crystal; space group; case; functional; volume [Å³ per atom]; experiment
face-centered cubic titanium; -; -; MEAM (force field); 17.6; Ti (P63/mmc): volume = 17.66 Å³/atom (diffraction)
K4TeSe; P4/mmm; -; LDA; 37.8; -
InBPSb; No. 160; +3% (0001) biaxial strain; vdW-DF-C09; 23.2; -
A15 V3Si; Pm-3n; at 9 GPa; r2SCAN; 12.3; V3Si (Pm-3n) at ambient pressure: volume = 13.30 Å³/atom (diffraction)
rock-salt NaBr; Fm-3m; -; PBEsol; 25.9; volume = 26.65 Å³/atom (305 K, diffraction)
TiNb3C4; No. 221; -; PET-OMAD-S (machine-learned potential); 10.8; -
wurtzite aluminium nitride; -; uniaxially strained by -1.5% along [1-100]; MEAM (force field); 10.4; unstrained AlN (P63mc): volume = 10.43 Å³/atom (diffraction)
Sr4SO3; No. 221; -; LDA; 19.1; -